With optB88-vdW, we obtain for ordered Sn<sub>0.5</sub>Ge<sub>0.5</sub>C in Cm, no. 8 (+1% biaxial strain in the (001) plane, other dimensions held) a hole mass (harmonic mean over directions) of 0.361 m_e.
Calculations on Pb<sub>3</sub>Zn<sub>2</sub>SeTe<sub>4</sub> in C2/m, no. 12 (+0.8% uniaxial strain along [100]) with PBEsol yield an energy relative to the unstrained cell of 0.068 meV/atom and a uniaxial stress, positive in tension of 0.091 GPa.
With PBEsol, we obtain for indium phosphide (+1.2% shear strain between [110] and [001]) a mean distance to the nearest neighbour of 2.537 Å, a shortest distance from In to its first shell of neighbours of 2.537 Å and a longest distance from In to its first shell of neighbours of 2.546 Å.
Calculations on rubidium niobate in Pm-3m, no. 221 with vdW-DF-C09 yield a volume of 13.1 Å³/atom. In the lab, RbNbO3 (P-1) shows a volume of 17.24 Å³/atom (diffraction).